Task: estimate the DD-RSH-CAM with spin-orbit coupling result for Sc2TeSe2 in Immm.
Answer: calculated E_g 1.35 eV

Task: estimate the DFT-HSE06 result for triclinic Cs2W2O7 in P-1, No. 2.
Answer: calculated E_g 6.07 eV

Task: estimate the DFT-HSE06 result for cubic Ga2WN4 in Fd-3m, No. 227.
Answer: calculated E_g 2.69 eV

Task: estimate the r2SCAN+rVV10 result for trigonal Cs2Li5Sb2 in P-3m1, No. 164.
Answer: calculated E_g 0.00 eV

Task: estimate the DFT-r2SCAN result for rhombohedral Fe8AuAl in R3m, No. 160.
Answer: calculated E_g 0.00 eV

Q: What does r2SCAN+rVV10 give for Na2HI in Cmcm?
A: The calculated E_g is 4.01 eV.

Q: What does r2SCAN+rVV10 give for orthorhombic CdPdHf2O7 in Cmcm, No. 63?
A: The calculated E_g is 1.68 eV.

When Be3N2 (Ia-3) is measured, the band gap is 3.8 eV (film, ellipsometry).
Task: estimate the DFT-HSE06 result for hexagonal Be3N2.
Answer: calculated E_g 4.66 eV